Calculated properties

Calculations on rock-salt cadmium sulfide with SevenNet-0 (machine-learned potential) yield a cell volume per atom of 21 Å^3/atom. Experiment gives CdS (F-43m) a volume of 24.81 Å³/atom (diffraction).
With DFT-r2SCAN, we obtain for Cu₃AsS₄ (P-43m) (+1% (111) biaxial strain) a cell volume per atom of 18 Å^3/atom. As measured, unstrained Cu3AsS4 (Pmn21) has a volume of 18.37 Å³/atom (diffraction).
With CHGNet 0.3.0 (machine-learned potential), we obtain for La₂Ni₄InSi₃ (P-4m2) a cell volume per atom of 17 Å^3/atom.
With DFT-HSE06, we obtain for Sc₂Pd₂Pb (P4/mbm) (+3% (110) biaxial strain) a cell volume per atom of 20 Å^3/atom.
With DFT-r2SCAN, we obtain for W₂MoO₆ (P-31m) a cell volume per atom of 11 Å^3/atom.
Calculations on MgZn2S2Se (I4mm) with DFT-r2SCAN yield a cell volume per atom of 19 Å^3/atom.
With DFT-HSE06, we obtain for Zr₃W₂ (I4/mmm) (+0.8% uniaxial strain parallel to [001]) a cell volume per atom of 20 Å^3/atom.
Calculations on Sr₂CrNbO₆ (C2/m) (↑↓↑↓ spin stacking of (110) planes) with DFT-PBEsol yield a cell volume per atom of 12 Å^3/atom.
Calculations on Ba2AuSe2Br (R-3m) with SCAN yield a cell volume per atom of 39 Å^3/atom.
With HISS, we obtain for TiRhAgSn (F-43m) a cell volume per atom of 16 Å^3/atom.
With DFT-PBEsol, we obtain for Ta3Co (Cmmm) (at 8 GPa) a cell volume per atom of 15 Å^3/atom.
With MACE-MPA-0 (machine-learned potential), we obtain for FePt₃Ni₁₂ (P4/mmm) a cell volume per atom of 12 Å^3/atom.
Calculations on SmCo₂P₂ (I4/mmm) with SevenNet-0 (machine-learned potential) yield a cell volume per atom of 14 Å^3/atom.
With HSE03, we obtain for Ti₂Fe₂Rh₂SiAl (P-4m2) a cell volume per atom of 13 Å^3/atom.
Calculations on Rb₃Cs₃Cd₆AsP₅ (P31m) (-0.75% uniaxial strain parallel to [1-100]) with DFT-HSE06 yield a cell volume per atom of 32 Å^3/atom.
With DFT-PBEsol, we obtain for Bi₈Te₃ (R-3m) (-0.5% (0001) biaxial strain) a cell volume per atom of 34 Å^3/atom.
With DFT-PBEsol, we obtain for CuNi₂VS₄ (P-42m) a cell volume per atom of 18 Å^3/atom.
Calculations on PtPdSi2 (P21/m) with PET-OMAD-S (machine-learned potential) yield a cell volume per atom of 15 Å^3/atom.
With r2SCAN+rVV10, we obtain for Ta₅WMn₄ (P4/mmm) (3 GPa) a cell volume per atom of 14 Å^3/atom.
With DFT-PBEsol, we obtain for Ag2GeS3 (Cc) a cell volume per atom of 22 Å^3/atom. As measured, Ag2GeS3 (Cmc21) has a volume of 22.06 Å³/atom (diffraction).
Calculations on Mo₃PtNi₂ (Cmmm) with SevenNet-0 (machine-learned potential) (remark: doubtful: it relaxed to a cell whose proportions differ from the given one's by over 8%) yield a cell volume per atom of 14 Å^3/atom.
With HSE06+D3, we obtain for C₆H₁₆O₁₄ (P-1) (1 GPa) a cell volume per atom of 7 Å^3/atom. In the lab, C6H16O14 (P-1) at ambient pressure shows a volume of 7.50 Å³/atom (295 K, diffraction).
With DFT-r2SCAN, we obtain for Sr₂CdGeN (P2₁/m) (-1% (001) biaxial strain) a cell volume per atom of 25 Å^3/atom.
With DFT-PBEsol, we obtain for calcium squarate (I4₁/amd) (+0.8% uniaxial strain parallel to [100]) a cell volume per atom of 14 Å^3/atom.